monoclinic Zr6CN5 (space group C2/m, no. 12) / DFT (PBEsol) / density of states within about 0.4 eV of the Fermi level 0.292 states/eV per atom
BaPbHfZrO6 (space group Pmmm) / r2SCAN meta-GGA / energy of formation -3.16 eV/atom
monoclinic ordered Sn0.5Ge0.5Te (space group Cm, no. 8), (010) surface, 8.6 Å slab / DFT-LDA / calculated band gap 0.42 eV
1T-PtSSe, isolated sheet, 5-layer stack / r2SCAN+rVV10 (remark: doubtful) / work function 4.48 eV
monoclinic InSb3SeTe5 (space group Pm, no. 6), isolated sheet, layer count 1 / SevenNet-0+D3(BJ) (machine-learned potential) / cleavage energy 0.42 J/m2
cubic CoVSi (space group F-43m, no. 216), (110) surface, 7.6 Å slab / DFT-LDA (remark: doubtful: it includes the strain energy of another functional's geometry) / surface energy 3.09 J/m2
pyrite-type palladium diarsenide / DFT-LDA / lattice constant a 5.950 Å / density 8.081 g/cm³ / mean distance to the nearest neighbour 2.444 Å / shortest distance between two atoms 2.426 Å; vs experiment: a = 5.98 Å (pyrite), density 7.93 g/cm³ (pyrite, single crystal, calculated from the measured unit cell)
trigonal SnTiSi2O8 (space group P3m1, no. 156) / DFT (PBEsol) / energy of formation -2.47 eV/atom
BaCa3Zn2N4 (space group Amm2), C substituting for N (site 2 of 4), 1 in 12 / PW91 (remark: doubtful: it includes the strain energy of another functional's geometry) / substitution energy 3.20 eV
cubic manganese disulphide (space group Fd-3m, no. 227), (001) surface, 9.3 Å slab / DFT (PBEsol) / net moment 0.88 μB/atom
rhombohedral Co9WTa2 (space group R-3m, no. 166) / DFT (PBE) / density of states within about 0.4 eV of the Fermi level 0.948 states/eV per atom
rhombohedral GeSb2Se2Te2 (space group R3m, no. 160) / HSE06 hybrid DFT / calculated widest gap near the Fermi level 0.553 eV / calculated gap between filled and empty levels 0.553 eV
ZrO2 (space group P42/nmc) / DFT (PBEsol) / calculated smallest direct gap 4.069 eV; vs experiment: ZrO2 (tetragonal, P42/nmc): smallest direct gap 5.87 eV (film, nanostructure, 5 nm layers in Al2O3 nanolaminate, Al2O3 absorption subtracted, optical transmission and reflection)
alpha-germanium(II) selenide (space group Pnma, no. 62), isolated sheet, 3-layer stack / r2SCAN meta-GGA / calculated band gap 1.11 eV; vs experiment: GeSe (Pnma): band gap 1.26 eV (nanostructure, 4 layers, diffuse reflectance)
Ru2Pt (space group Immm), (001) surface, 16.3 Å film / DFT (PBE) / calculated band gap 0.00 eV
Cs2O (space group Pnnm), (001) surface, 4.2 Å film / DFT (PBEsol) / ionization energy 1.51 eV
rutile manganous fluoride (space group P42/mnm, no. 136), (001) surface, 6.6 Å slab / DFT (PBEsol) (remark: not the ground state) / net moment 1.67 μB/atom
tetragonal ordered Sr0.5Ca0.5 (space group P4/mmm, no. 123), neutral Ca-site vacancy, 32-atom host supercell, Sr-rich regime / r2SCAN meta-GGA / defect formation energy 1.10 eV
β-trigermanium tetranitride / DFT (PBEsol) / lattice constant a 8.094 Å / lattice constant c 3.098 Å; vs experiment: a = 8.038, c = 3.074 Å (β)
trigonal NbTaAsP (space group P3m1, no. 156) / MACE-MPA-0 (machine-learned potential) (remark: without LO-TO splitting) / top optical phonon 263 cm-1
NbWO4 (space group Cmmm), (010) surface, 14.1 Å film / DFT (PBEsol) / work function 4.95 eV
trigonal Al2Ni (space group P-3m1, no. 164), neutral Al-site vacancy, supercell of 27 atoms / DFT (PBEsol) / density of states within about 0.4 eV of the Fermi level 0.461 states/eV per atom
orthorhombic Pt5PdGe3 (space group Amm2, no. 38), (010) surface, 11.6 Å slab / DFT (PBEsol) / work function 5.08 eV
CdAs, (010)-oriented film, approximately 8 Å thick / DFT (PBE) / ionization energy 4.55 eV